{"compound": "CsNiRhF6", "space_group": "P312", "method": "DFT-HSE06", "size of the largest magnetic moment inside any nickel atomic sphere [μB]": 1.76}
{"compound": "UCa2K3O6", "space_group": "C2/m, no. 12", "method": "DFT-HSE06", "size of the largest magnetic moment inside any uranium atomic sphere [μB]": 0.89}
{"compound": "C24H20Cl2CuN4O4", "space_group": "P-1, no. 2", "method": "DFT-HSE06", "size of the largest magnetic moment inside any copper atomic sphere [μB]": 0.72}
{"compound": "BaMnO2Br", "space_group": "Cmcm", "method": "DFT-HSE06", "size of the largest magnetic moment inside any manganese atomic sphere [μB]": 3.23}
{"compound": "VBr3", "space_group": "P-1", "method": "DFT-HSE06", "size of the largest magnetic moment inside any vanadium atomic sphere [μB]": 1.84}
{"compound": "V2MnTl3F9", "space_group": "P-3m1, no. 164", "method": "DFT-HSE06", "size of the largest magnetic moment inside any manganese atomic sphere [μB]": 4.28, "size of the largest magnetic moment inside any vanadium atomic sphere [μB]": 2.29}
{"compound": "MnNiCa3O6", "space_group": "R-3c, no. 167", "method": "DFT-HSE06", "size of the largest magnetic moment inside any manganese atomic sphere [μB]": 2.61, "size of the largest magnetic moment inside any nickel atomic sphere [μB]": 1.68, "experiment": "ordered moment = 2.2 μB (for Mn, neutron powder diffraction), ordered moment = 1.4 μB (for Ni, neutron powder diffraction)"}
{"compound": "NaMnGeF5", "space_group": "C2/c", "method": "DFT-HSE06", "size of the largest magnetic moment inside any manganese atomic sphere [μB]": 4.30}